[r2SCAN] orthorhombic FeCaPb2O4 [Pmmm, No. 47]: N(E) within ~0.2 eV of E_F = 0.153 states/eV per atom, spin polarization P close to the Fermi level = 4.45 %, maximum site-projected spin moment = 3.419 μ_B
[WC] orthorhombic Pb3F5I [Cmc21, No. 36], 4.5 GPa: theoretical bandgap energy = 3.16 eV
[RPBE] L10 FePd: N(E) within ~0.2 eV of E_F = 0.747 states/eV per atom, average v_F = 4.484 10⁵ m/s, spin polarization P close to the Fermi level = -63.69 %, maximum site-projected spin moment = 3.049 μ_B; vs observed: ordered moment = 3.01 μB (for Fe, extrapolated from room temperature to 0 K, by neutron diffraction)
[PBEsol] orthorhombic TaCuTe3 [Amm2, No. 38]: ΔE_f = 0.06 eV/atom